Simulation summary

HSE06@PBE run on TlSe-type TlInS2 (space group I4/mcm), (100) surface, 7.7 Å film finished: calculated electronic band gap = 2.0 eV; vs experiment: bulk TlInS2 (monoclinic layered, C2/c): band gap = 2.23 eV (300 K, optical measurements)
r2SCAN+D3(BJ)-ATM run on TiSnS2Se2 (space group Pm) finished: calculated electronic band gap = 0.0 eV
HSE06@PBE run on RbBaI₃ (space group Pnma, #62) finished: calculated electronic band gap = 4.6 eV
r2SCAN+rVV10 run on ordered PbS₀.₂₅Se₀.₇₅ (110) (space group P4/mmm, #123), 15.1 Å thick finished: calculated electronic band gap = 0.9 eV
DFT-PBE run on InS (space group Pnnm), (010) surface, 5.3 Å film finished: calculated electronic band gap = 0.0 eV; vs experiment: bulk InS (β, orthorhombic, Pnnm): band gap = 2.07 eV (indirect)
DFT-r2SCAN run on rock-salt yttrium(III) nitride (space group Fm3̄m, #225) finished: calculated electronic band gap = 0.6 eV; vs experiment: band gap = 1.5 eV
DFT-r2SCAN run on In₃P₂As (010) (space group Imm2, #44), 18.9 Å thick finished: calculated electronic band gap = 1.0 eV
DFT-r2SCAN run on TaVTi₂O₈ (space group Immm, #71) finished: calculated electronic band gap = 0.3 eV
DFT-PBEsol run on PbSnS₂ (010) (space group Amm2, #38), 4.1 Å thick finished: calculated electronic band gap = 1.3 eV; vs experiment: bulk PbSnS2 (Pnma): optical gap = 1.05 eV
DFT-PBE run on CuPt-ordered Al₀.₅Ga₀.₅As (112̄0), 8.1 Å thick finished: calculated electronic band gap = 1.1 eV
PBE0@PBE run on PbSnBr₄ (space group C2/m, #12), nanosheet, 1L finished: calculated electronic band gap = 3.8 eV
DFT-PBE run on CaMgS₂ (101̄0) (space group R3̄m, #166), 4.5 Å thick finished: calculated electronic band gap = 2.3 eV
PBE+D4 run on BaAl₂Te₄ (space group I422, #97) finished: calculated electronic band gap = 1.4 eV
DFT-HSE06 run on CrSBr (chromium thiobromide) (space group Pmmn, #59) finished: calculated electronic band gap = 1.7 eV; vs experiment: band gap = 1.54 eV (FeOCl-type layered, scanning tunnelling spectroscopy)
WC run on rock-salt lead monoselenide (space group Fm3̄m, #225) finished: calculated electronic band gap = 0.3 eV; vs experiment: band gap = 0.26 eV (halite, 298 K)
optB86b-vdW run on NiSi₂P₃ (010) (space group Imm2, #44), 11.1 Å thick finished: calculated electronic band gap = 0.0 eV